First-principles data

With DFT-r2SCAN, we obtain for Ta4W3Ru intermetallic (space group Im-3m) a magnetization M of 0.0 μB per atom.

Calculations on Ni2TaAl intermetallic (space group Fm-3m) with revTPSS yield a magnetization M of 0.0 μB per atom.

Calculations on TiV2O7 (titanium vanadium oxide) (space group Pa-3) with r2SCAN+U yield a magnetization M of 0.0 μB per atom.

With DFT-r2SCAN, we obtain for Cs5K4Au intermetallic (space group I4/mmm) (remark: the magnetic order is undecided) a magnetization M of 0.0 μB per atom.

Calculations on C15 CaPt2 (space group Fd-3m) with DFT-r2SCAN yield a magnetization M of 0.0 μB per atom.

Calculations on Ca2Al6O11 (calcium aluminum oxide) (space group Pnnm) with PBE0 yield a magnetization M of 0.0 μB per atom.

With optB86b-vdW, we obtain for Zn2In2S5 (zinc indium sulfide) (space group R3m) a magnetization M of 0.0 μB per atom.

Calculations on HP3-SiS2 with r2SCAN+rVV10 yield a magnetization M of 0.0 μB per atom.

With HSE06+D3, we obtain for CdGaAsS (space group Pca21) a magnetization M of 0.0 μB per atom.

Calculations on Ca2Ga2O5 (calcium gallium oxide) (space group Pbca) with DFT-HSE06 yield a magnetization M of 0.0 μB per atom.

With DFT-HSE06, we obtain for Ag2Al2Se3S (space group C2) a magnetization M of 0.0 μB per atom.

Calculations on Ca2Al3 intermetallic (space group Fdd2) with DFT-r2SCAN yield a magnetization M of 0.0 μB per atom.

Calculations on Ti3SnO8 (titanium tin oxide) (space group P2) with r2SCAN+rVV10 yield a magnetization M of 0.0 μB per atom.

In experiments on Co0.5Zn0.5Fe2O4 (alloy, Fd-3m), the saturation moment per atom is 0.8286 μB (nanostructure, 4 K, VSM to 10 T). Calculations on ZnCoFe4O8 (zinc cobalt iron oxide) (space group R3m) with r2SCAN+U yield a magnetization M of 0.9 μB per atom.

With DFT-r2SCAN, we obtain for LaRh3Sb2 (lanthanum rhodium antimonide) (space group Pnma) a magnetization M of 0.0 μB per atom.

With DFT-r2SCAN, we obtain for hexagonal BiPO4 (space group P3121) a magnetization M of 0.0 μB per atom.

With DFT-HSE06, we obtain for Li3LaBi2 intermetallic (space group P-3m1) a magnetization M of 0.0 μB per atom.

With DFT-r2SCAN, we obtain for Y5Ge3 (space group P63/mcm) (remark: the magnetic order is undecided) a magnetization M of 0.0 μB per atom.

With DFT-r2SCAN, we obtain for Cd2Ru2O7 (space group Fd-3m) a magnetization M of 0.0 μB per atom.

With HSE06+D3, we obtain for Tb2S3 (space group Pnma) (remark: 4f moments left out) a magnetization M of 0.0 μB per atom.

With DFT-r2SCAN, we obtain for Na3MgTl4 (space group I4/mmm) a magnetization M of 0.0 μB per atom.

With DFT-r2SCAN, we obtain for WRh2Zn intermetallic (space group P4/mmm) a magnetization M of 0.0 μB per atom.

With DFT-HSE06, we obtain for Ba6Y2Ga4O15 (space group P2/c) a magnetization M of 0.0 μB per atom.

With revTPSS, we obtain for YPt3Si (yttrium platinum silicide) (space group P4mm) a magnetization M of 0.0 μB per atom.